Calculations on TiAl7 [Fm-3m] (-1% biaxial strain in the (001) plane) with LDA yield a DOS within ~0.2 eV of E$_{F}$ of 0.647 states/eV per atom, a ΔE vs. the undeformed cell of 1.386 meV atom⁻¹ and an average in-plane normal stress (+ tensile, − compressive) of -1.427 GPa.

With MACE-MPA-0 (machine-learned potential), we obtain for LaFeN$_{2}$ [P3$_{1}$21, #152] a K$_{0}$ of 126 GPa.

With PBEsol, we obtain for In$_{2}$BAs$_{3}$ [I4/mmm, #139] (remark: doubtful) a DOS within ~0.2 eV of E$_{F}$ of 0.489 states/eV per atom.

With HSE06, we obtain for ErZrBi [P4/nmm] (at 6 GPa) a theoretical band gap of 0.00 eV.

With r2SCAN, we obtain for Hf$_{5}$Ga$_{4}$ [P6$_{3}$/mcm, #193] a heat of formation of -0.50 eV atom⁻¹.

With SCAN+rVV10, we obtain for Nb$_{3}$Co$_{8}$Zn [P3m1, #156] a DOS within ~0.4 eV of E$_{F}$ of 1.096 states/eV per atom, a spin polarization near the Fermi level of -20.76 % and a maximum atom-resolved spin moment of 1.460 Bohr magnetons.

Calculations on ScPb$_{2}$PO$_{6}$ [P4/mmm, #123] with r2SCAN yield a calculated density of 8.067 g/cc, a mean nearest-neighbour distance of 2.017 Å, a lattice parameter a of 4.020 Å, a length of lattice vector c of 7.467 Å and a mean P-site bond distance (CN = 6) of 1.855 Å.

With HSE06, we obtain for Ru4Zn3Sn [I4/mmm] (remark: without LO-TO splitting) a highest phonon wavenumber at q = 0 (without LO–TO splitting) of 238 cm^-1.

Calculations on Mg2Ni2Si3 [C2/m] (+1% uniaxial strain along [100]) with r2SCAN yield a V/N of 14.0 Å3/atom.

Calculations on Fe4CoRh [F-43m] with SevenNet-l3i5 (machine-learned potential) (remark: without LO-TO splitting) yield a highest phonon wavenumber at q = 0 (without LO–TO splitting) of 451 cm^-1.

With r2SCAN, we obtain for LaAu$_{6}$Si$_{2}$ [P4/mmm, #123] a DOS within ~0.2 eV of E$_{F}$ of 0.368 states/eV per atom.

With optPBE-vdW, we obtain for AuSbO$_{2}$ [P6$_{3}$/mmc, #194] (remark: without LO-TO splitting) a highest phonon wavenumber at q = 0 (without LO–TO splitting) of 580 cm^-1.

Calculations on V$_{2}$Mn$_{3}$CoSn$_{2}$ [R3m, #160] with HSE06 (remark: doubtful) yield a theoretical band gap of 0.80 eV.

With PBEsol, we obtain for Ti$_{2}$Ru$_{2}$CoCuAl$_{2}$ [P$\bar{4}$m2, #115] a calculated density of 7.484 g/cc, a mean nearest-neighbour distance of 2.565 Å, a lattice parameter a of 4.192 Å, a length of lattice vector c of 5.989 Å and a mean Ru-site bond distance (CN = 8) of 2.576 Å.

Calculations on tetrafluorobenzene [P2$_{1}$/c, #14] (at 6 GPa) with PET-OMat-S+D3(BJ) (machine-learned potential) yield a V/N of 8.9 Å3/atom. As measured, C6H2F4 (P21/c) at ambient pressure has a volume of 11.81 Å³/atom (173 K, diffraction).

Calculations on silicon [R$\bar{3}$m, #166] with rev-vdW-DF2 yield a V/N of 14.8 Å3/atom. Experiment gives Si (Fd-3m) a volume of 20.02 Å³/atom (300 K, diffraction).

With r²SCAN+rVV10, we obtain for NbW$_{3}$Se$_{5}$Te$_{3}$ [P3m1, #156] (+3% uniaxial strain along [0001]) a lattice parameter a of 3.420 Å, a length of lattice vector c of 27.76 Å, a calculated density of 8.398 g/cc, a mean nearest-neighbour distance of 2.601 Å, a minimum distance from Se to its nearest neighbors of 2.547 Å and a longest Se bond length in the first coordination shell of 2.570 Å.

Calculations on Ti2Mn2Rh2AlGe [P-4m2] with PET-OMat-S (machine-learned potential) yield a K$_{0}$ of 192 GPa.

With r²SCAN+SOC, we obtain for ScPt$_{6}$Cd [P4/mmm, #123] a DOS within ~0.2 eV of E$_{F}$ of 0.801 states/eV per atom.

Calculations on TaCo$_{2}$ [Fd$\bar{3}$m, #227] with rVV10 yield a wavenumber of the lowest-lying optical phonon at the Brillouin zone centre (negative if imaginary) of -48.56 cm^-1.

Calculations on ZnN4H8Cl2 [C2/m] with LAK yield a theoretical band gap of 5.24 eV.

With BEEF-vdW, we obtain for Ba3GeS4 [P4/mmm] a hole effective mass m$_{h}$* harmonically averaged over directions of 0.446 m₀.

With PET-OMAD-S (machine-learned potential), we obtain for V$_{7}$Ag [I4/mmm, #139] a K$_{0}$ of 171 GPa.

With r2SCAN, we obtain for VIr$_{3}$Ga$_{2}$ [P4/mmm, #123] (at 5 GPa) an elastic stiffness constant C$_{44}$ of 134.8 GPa, a Poisson's ratio (Hill) of 0.321, a longitudinal sound speed in the polycrystalline material of 5.297 km s⁻¹, an isotropic aggregate V$_{S}$ of 2.722 km s⁻¹ and a θ$_{D}$ from the mean sound velocity of 380.8 K.

Calculations on barium magnesium fluoride [Cmcm, #63] with MACE-MPA-0 (machine-learned potential) yield a V/N of 15.3 Å3/atom. As measured, BaMgF4 (Cmc21) has a volume of 14.50 Å³/atom (200 K, diffraction).

Calculations on Ag$_{4}$In$_{3}$Sn$_{3}$ [P3m1, #156] with PET-OMat-S (machine-learned potential) yield a V/N of 24.9 Å3/atom.

Calculations on Sr$_{2}$BiSbO$_{6}$ [R$\bar{3}$, #148] with MS2 yield a 50th-percentile optical transition energy of 6.876 eV.

With r2SCAN, we obtain for AgAuCu$_{3}$In [P$\bar{3}$m1, #164] (P-3m1 order with 0% unlike pairs) a V/N of 15.0 Å3/atom.

With SOGGA11, we obtain for Y$_{4}$In$_{2}$O [P2$_{1}$/m, #11] (+1% biaxial strain in the (001) plane) a DOS within ~0.4 eV of E$_{F}$ of 0.581 states/eV per atom.

With AM05, we obtain for BaTeP$_{2}$O$_{8}$ [C2/m, #12] a V/N of 15.2 Å3/atom.

Calculations on Rh$_{2}$NiAl$_{4}$ [R$\bar{3}$m, #166] (-4.5% biaxial strain in the (0001) plane) with HSE06 yield a theoretical band gap of 0.00 eV.

Calculations on TiRhCoPb [F$\bar{4}$3m, #216] with HISS (remark: not the ground state; without LO-TO splitting) yield a highest phonon wavenumber at q = 0 (without LO–TO splitting) of 218 cm^-1.